Simulation summary

formula & symmetry & system & method & result & measured \\
\hline
Ti$_2$NbGeC & No. 63 & - & DFT-PBEsol & formation enthalpy -0.79 eV atom⁻¹ & - \\
Ga$_2$AlV$_3$O$_{12}$ & No. 2 & - & DFT-r2SCAN & compression modulus 168 GPa & - \\
orthorhombic BeSiN2 & Pna21 & temperature: 300, bands: hse06, carriers: holes, doping: 19 & AMSET (r2SCAN's bands fitted to HSE06's, with spin-orbit coupling) & hole POP scattering rate at 300 K (undoped crystal) 6.0 per ps; p-type Seebeck coefficient S (10¹⁹ cm⁻³, 300 K, AMSET) 436 μV K⁻¹ & - \\
MgCu$_9$Sn$_2$ & No. 115 & - & DFT-r2SCAN & net spin moment 0.00 μ_B/atom & - \\
GaTi$_3$N$_2$ & No. 194 & - & DFT-r2SCAN & modulus of rigidity (G) 127.4 GPa; Young's modulus E 314 GPa & - \\
PbSn$_2$O$_6$ & No. 14 & - & DFT-r2SCAN & modulus of rigidity (G) 76 GPa; Young's modulus E 200 GPa & - \\
Cd2GeSiP4 & I-4 & - & DD-r2SCANH with spin-orbit coupling & theoretical VBM–CBM gap 2.10 eV & - \\
BaMo3N6 & P-62m & - & DFT-r2SCAN & mean atomic volume 14.8 Å³ per atom & - \\
YBiAl2O6 & R3 & - & DD-RSH-CAM with spin-orbit coupling & theoretical smallest vertical gap relative to the band gap E$_g$, both from DD-RSH-CAM 0.07 eV & - \\
ZnCo$_3$S$_4$ & No. 121 & temperature: 300 & Boltzmann equation in r2SCAN & mean relative phonon linewidth at 300 K (BTE, r2SCAN) 1.16 %; wave-like tunneling fraction of the lattice thermal conductivity at 300 K from the Boltzmann transport equation with r2SCAN 0.42 % & - \\
Pt$_3$Te$_8$ & No. 148 & - & r2SCAN+rVV10 & formation enthalpy -0.27 eV atom⁻¹ & - \\
Al1 Ga4 K1 P6 Sn1 & P3m1, #156 & (11$\bar{2}$0) slab & DFT-r2SCAN & work function φ 4.58 eV & - \\
La$_2$BiV$_2$O$_8$(AsO$_4$) & No. 15 & - & DFT-r2SCAN & mean atomic volume 13.2 Å³ per atom & - \\
2H-TaS$_2$ & No. 194 & - & r2SCAN+rVV10 & mean atomic volume 19.5 Å³ per atom & volume 19.18 Å³/atom (diffraction) \\
HgAs$_4$ & No. 92 & - & DFT-r2SCAN & net spin moment 0.00 μ_B/atom & - \\
Bi8Zr3Ti5O28 & P1 & (010) surface & DFT-r2SCAN & E$_{surf}$ 0.92 J m⁻² & - \\